Computed values

Task: estimate the r2SCAN result for ScCuAl<sub>5</sub> (No. 123).
Answer: V/N 16.6 Å3/atom

Task: estimate the r2SCAN result for HfTiPd<sub>2</sub>Cu<sub>2</sub>Al<sub>2</sub> (No. 115).
Answer: V/N 14.9 Å3/atom

Q: What does r2SCAN give for Mg6Cd2Ga (P-62m)?
A: The V/N is 20.9 Å3/atom.

Task: estimate the r2SCAN result for Zr<sub>3</sub>TaSi<sub>2</sub> (No. 42).
Answer: V/N 18.4 Å3/atom

Q: What does r2SCAN+rVV10 give for Rb<sub>3</sub>Y<sub>3</sub>PaSe<sub>8</sub> (No. 166)?
A: The V/N is 32.2 Å3/atom.

Q: What does r2SCAN+rVV10 give for K2TlAgCl5 (P4/mmm, no. 123)?
A: The V/N is 29.2 Å3/atom.

Q: What does r2SCAN give for GdScO<sub>3</sub> (No. 167)?
A: The V/N is 12.6 Å3/atom.
In experiments on GdScO3 (Pnma), the volume is 12.47 Å³/atom (diffraction).

Q: What does r2SCAN give for Ti4CoAu (P4/mmm)?
A: The V/N is 15.7 Å3/atom.

Task: estimate the r2SCAN+rVV10 result for LiEuGdSe<sub>3</sub> (No. 12).
Answer: V/N 24.8 Å3/atom

Q: What does r2SCAN give for CaMgTaN<sub>3</sub> (No. 11)?
A: The V/N is 11.9 Å3/atom.

Task: estimate the r2SCAN result for Zr<sub>9</sub>Al<sub>4</sub>O<sub>3</sub> (No. 194).
Answer: V/N 16.9 Å3/atom

Q: What does r2SCAN+rVV10 give for La5Sb4P (I4/mmm)?
A: The V/N is 33.4 Å3/atom.

Q: What does r2SCAN give for Er<sub>6</sub>Zn<sub>23</sub>Ge (No. 225)?
A: The V/N is 16.7 Å3/atom.

Q: What does r2SCAN+rVV10 give for K<sub>2</sub>Ag<sub>2</sub>HfTe<sub>4</sub> (No. 21)?
A: The V/N is 33.0 Å3/atom.

Task: estimate the r2SCAN result for Y<sub>4</sub>PdGa (No. 15).
Answer: V/N 27.0 Å3/atom

Task: estimate the r2SCAN result for CoRh<sub>2</sub>Ir (No. 119).
Answer: V/N 13.3 Å3/atom

Task: estimate the r2SCAN+rVV10 result for KAgPuCl<sub>5</sub> (No. 15).
Answer: V/N 29.6 Å3/atom

Task: estimate the r2SCAN result for Sr<sub>2</sub>GaTaO<sub>6</sub> (No. 225).
Answer: V/N 12.3 Å3/atom
In experiments on Sr2GaTaO6 (I4/m), the volume is 12.27 Å³/atom (298 K, diffraction).

Q: What does r2SCAN+U+rVV10 give for BeCrSnF<sub>6</sub> (No. 1)?
A: The V/N is 13.6 Å3/atom.

Task: estimate the r2SCAN+U result for V<sub>5</sub>W(PO<sub>4</sub>)<sub>6</sub> (No. 1).
Answer: V/N 12.3 Å3/atom

Task: estimate the r2SCAN result for MgTa<sub>2</sub>Ir<sub>3</sub>Sb<sub>3</sub> (No. 9).
Answer: V/N 20.0 Å3/atom

Task: estimate the r2SCAN result for K3Bi2(PO4)3 (C2/c).
Answer: V/N 14.2 Å3/atom
In the lab, it shows a volume of 14.39 Å³/atom (293 K, diffraction).

Task: estimate the r2SCAN result for Fe15Si (Pm-3m).
Answer: V/N 11.6 Å3/atom

Task: estimate the r2SCAN result for V<sub>2</sub>Ni<sub>3</sub>Pt<sub>4</sub> (No. 12).
Answer: V/N 13.1 Å3/atom